Computed values

Calculations on lithium hexafluoroferrate(III) (Li3FeF6) [#148] with r²SCAN yield an atomic volume of 10.4 Å3/atom. With PBEsol, with HSE06's band energies, we obtain for yttrium oxyselenide (Y2O2Se) [#164] a hole transport lifetime τ_tr of 13 fs, a μ_p ∥ c (uniaxial crystal) of 7 cm²/Vs, a hole mobility μ_h along the most favorable axis, calculated with full matrix elements of 45 cm²/Vs, a thermopower magnitude at a hole density of 10¹⁸ cm⁻³ from the same model of 440 μV/K, a density of states effective mass m*_d of holes from HSE06 bands of 0.96 m0 and an electron mobility perpendicular to the c axis in a tetragonal, trigonal or hexagonal crystal of 53 cm²/Vs. With r²SCAN, we obtain for Sr7In3O2 [#65] a ρ_calc of 4.80 g/cm^3, a formation energy with respect to competing phases of 6 meV atom⁻¹, an E_coh per atom of 3.43 eV atom⁻¹ and a DOS(E_F) of 0.32 per eV per atom. Calculations on SrAuIn [#62] with Eliashberg theory (on r2SCAN's linear response, with PBEsol's spin-orbit correction) yield a Sommerfeld constant from r2SCAN with any spin-orbit coupling correction included of 3.27 mJ/(mol K²), a T_c (anisotropic Eliashberg, r2SCAN, any SOC correction included) of 0.0 K, an electron-phonon coupling parameter λ_el-ph of 0.31, a superconducting critical temperature T_c from the isotropic Eliashberg equations of 0.0 K, a product λ⟨ω²⟩ of EPC constant and mean square phonon frequency in r2SCAN, with any SOC correction of 29 meV² and an α²F-weighted log-average phonon energy from r2SCAN, including any correction for SOC of 7.7 meV. Calculations on CaSe [F-43m] with r2SCAN+rVV10 yield a highest piezoelectric coupling k² for thickness-longitudinal vibration of 4.3 %, a maximum longitudinal piezoelectric strain coefficient of 17.31 pC/N, a maximum longitudinal piezoelectric stress coefficient of 0.34 C/m², a largest thin-film transverse piezoelectric coefficient e31,f of 0.38 C/m², a maximum longitudinal piezoelectric voltage coefficient of 281.8 mV m/N and a max. harvester FoM e31,f²/ε of 2.6 GPa. Calculations on Nb2PdAl3 [#194] with r²SCAN yield a bulk modulus K of 168 GPa. Calculations on Ti3P-type Ta3Si with r²SCAN yield a total magnetic moment per atom of 0.00 μB per atom. With r2SCAN+rVV10, we obtain for BeSiAsP [I212121] (no spin) an atomic volume of 17.7 Å3/atom. With an optimally tuned hybrid (PBE-based), we obtain for PbAl2O(BO3)2 [#155] a tuned short-range exact-exchange mixing parameter of 39.5 % and a Wannier function spread (tuning orbital) of 0.87 Å². With r2SCAN+rVV10, we obtain for AgZnGaTe3 [#20] an atomic volume of 29.4 Å3/atom. With r2SCAN+rVV10, we obtain for Ba3Ag2 [#148] a ρ_calc of 5.24 g/cm^3, a formation energy with respect to competing phases of 5 meV atom⁻¹, an E_coh per atom of 2.79 eV atom⁻¹ and a DOS(E_F) of 0.97 per eV per atom. With HSE, we obtain for ScAlN2 [#33] a calculated E_g (direct) of 4.33 eV. With HSE, we obtain for Zn(SCN)2 [#12] a calculated E_g (direct) of 4.78 eV. Measurements on MnSn(BO3)2 (R-3) find a volume of 10.15 Å³/atom (diffraction). Calculations on tusionite (MnSn(BO3)2) with r²SCAN yield an atomic volume of 10.1 Å3/atom. With r²SCAN, we obtain for molybdenum oxytrifluoride (MoOF3) [#63] a total magnetic moment per atom of 0.00 μB per atom. Calculations on La3SbO7 [#63] with r2SCANh (remark: without LO-TO splitting) yield a top zone-centre optical mode of 743 cm^-1. With GGA-PBEsol, we obtain for Ba2Rh3 [P-3m1] a total magnetic moment per atom of 0.00 μB per atom. With r²SCAN, we obtain for In3S4 [#227] a relative spread of the superconducting gap over the Fermi surface (r2SCAN, with any SOC correction) of 40 %, a London magnetic penetration depth of the defect-free crystal (r2SCAN plus any SOC correction) of 87 nm, a ξ_0 (clean limit, r2SCAN + any SOC correction) of 22 nm, a product λ⟨ω²⟩ of EPC constant and mean square phonon frequency in r2SCAN, with any SOC correction of 367 meV², an α²F-weighted log-average phonon energy from r2SCAN, including any correction for SOC of 9.9 meV and a J_d (clean limit) of 59 MA/cm². Calculations on strontium dialuminate (SrAl4O7) [#62] with Boltzmann equation in r2SCAN yield an off-diagonal fraction κ_OD/κ_L at 300 K (BTE, r2SCAN) of 28.60 % and a ⟨Γ/ω⟩ (phonon BTE, r2SCAN, 300 K) of 2.72 %. Calculations on Ho6BeS5 [#12] with r²SCAN yield an atomic volume of 20.9 Å3/atom. Calculations on CaRhAl [#62] with r²SCAN yield a bulk modulus K of 83 GPa. Calculations on the (010) facet of Ba2LaO3 [#71] with r²SCAN yield an E_vac − E_F of 2.51 eV. Calculations on Li3Ag6In [#11] with r²SCAN yield a r.m.s. velocity on the Fermi surface of 8.28 10⁵ m/s, a plasma frequency ω_p along a of 4.78 eV, a plasma energy along the b direction of 6.22 eV and a c-axis plasma energy ħω_p of 4.84 eV. Calculations on YTa2Al4 [#139] with r²SCAN yield an atomic volume of 18.3 Å3/atom. With r²SCAN, we obtain for In2Ti2O7 [#12] an atomic volume of 13.7 Å3/atom. Calculations on ZnBeSe2 [#122] (temperature: 300, grain: 20, mass of: Be, mass: 65.4) with Boltzmann equation in the hybrid HSE06, with Be's mass set to 65.4 yield a direction-averaged lattice thermal conductivity κ_lat at 300 K from the HSE06 phonon BTE with one element's atomic mass altered of 18.35 W m-1 K-1, a lattice thermal conductivity along the most conductive direction at 300 K from the Boltzmann transport equation (HSE06, atomic mass of one element changed) of 18.61 W m-1 K-1, a phonon thermal conductivity κ_ph in the lowest-κ direction at 300 K, from the Boltzmann equation with the HSE06 hybrid functional and a modified mass for one element of 17.82 W m-1 K-1, a κ_ph along the most conductive direction divided by κ_ph along the least conductive at 300 K (Peierls–Boltzmann equation, HSE06, one element's mass artificially changed) of 1.04, an average κ_L without isotope scattering at 300 K (HSE06 BTE, one element's mass modified) of 19.28 W m-1 K-1 and an average phonon linewidth-to-frequency ratio at 300 K from the HSE06 Boltzmann transport equation with the mass of one element altered of 0.57 %. With derived from AMSET without the carriers' screening of phonons (r2SCAN's bands fitted to HSE06's, with spin-orbit coupling), and from the phonons' Boltzmann equation (r2SCAN+rVV10), we obtain for AgMg2GaSe4 [I-42m] a peak p-type ZT at 900 K with the lattice thermal conductivity scaled from 300 K of 0.59. Calculations on HfSe3 [P21/m] (start: HSE06) with G0W0 from HSE06 yield a min. E_g^dir (G0W0, HSE06 start) of 1.41 eV and a difference between the lowest direct and fundamental band gaps (E_dir − E_g) from G₀W₀ on top of HSE06 of 0.41 eV. Calculations on TbAgPd6O8 [Pm-3] with r²SCAN (remark: 4f moments left out) yield a total magnetic moment per atom of 0.00 μB per atom. With r2SCAN+rVV10, we obtain for BiTiNbO6 [#33] a G-modulus of 81 GPa and a modulus of elasticity of 208 GPa. With r²SCAN, we obtain for LaNi4Rh [#65] a maximum local magnetic moment of 0.62 μB, a μ_0M_s of 0.29 T, a magnitude of the spin polarisation P at the Fermi energy of 52 % and a ferromagnetic stabilization energy relative to the lowest competing magnetic order of 7 meV per magnetic atom. Calculations on hcp Sc [P63/mmc] with Meep, on r2SCAN+rVV10 yield an extinction ratio of the wire grid at 365 nm of 18.1 dB and a wire-grid transmission for the passed polarisation at 365 nm of 62 %.